{"formula": "Hf2V2N3", "sg": "R3m", "xc": "DFT-LDA", "cell volume per atom [A^3/atom]": 11}
{"formula": "GeS2", "sg": "P42/nmc", "observed": "GeS2 (I-42d): volume 22.88 Å³/atom (diffraction)", "xc": "PBE+D3(BJ)", "cell volume per atom [A^3/atom]": 22}
{"formula": "TiW₂NbSi₄", "sg": "No. 25", "xc": "DFT (PBEsol)", "cell volume per atom [A^3/atom]": 15}
{"formula": "AuAgGa2", "sg": "Fm-3m", "xc": "DFT (PBE)", "cell volume per atom [A^3/atom]": 18}
{"formula": "Co₃NiSi₈", "sg": "No. 221", "case": "-3% biaxial strain in the (110) plane", "xc": "DFT (PBE)", "cell volume per atom [A^3/atom]": 12}
{"formula": "SnPbGe2", "sg": "R3m", "xc": "r2SCAN meta-GGA", "cell volume per atom [A^3/atom]": 30}
{"formula": "HfZrN₂", "sg": "No. 123", "case": "+1.6% biaxial strain in the (001) plane", "xc": "PET-MAD-S 1.6 (machine-learned potential)", "cell volume per atom [A^3/atom]": 12}
{"formula": "CoNi2Si6", "sg": "Immm", "xc": "DFT (PBEsol)", "cell volume per atom [A^3/atom]": 13}